Computed values

AgNaPb5 (No. 123) / r2SCAN+rVV10 / ρ 9.77 g/cc / energy relative to competing phases 44 meV/atom / E_coh per atom 2.87 eV atom⁻¹ / density of states at the Fermi level 0.34 per eV per atom
ordered W0.5Mo0.5O3 (No. 7) / r2SCAN meta-GGA (remark: without LO-TO splitting) / highest optical phonon frequency at Γ 1046 1/cm
CaCuP (P63/mmc) / PBE0 / computed minimum vertical gap between the valence and conduction bands 2.16 eV / ρ 4.02 g/cc
O4WZn (No. 13) / r2SCAN+rVV10 / cell volume per atom 11 A^3/atom [experiment: volume = 11.03 Å³/atom (diffraction)]
F6S2Sb2Si (No. 5) / r2SCAN+rVV10 with independent particles and HSE06's gap, at long wavelengths / long-wavelength birefringence in the independent-particle approximation 0.082 / zero-frequency IPA refractive index n(0) 1.97
Pd5Th (No. 189) / r2SCAN meta-GGA / net magnetic moment μ 0.0 μB/atom
NbI4Br (Pmmn) / r2SCAN+rVV10 / cell volume per atom 44 A^3/atom
HSbSrZn (No. 156) / HSE06 hybrid DFT / computed band-gap energy 1.8 eV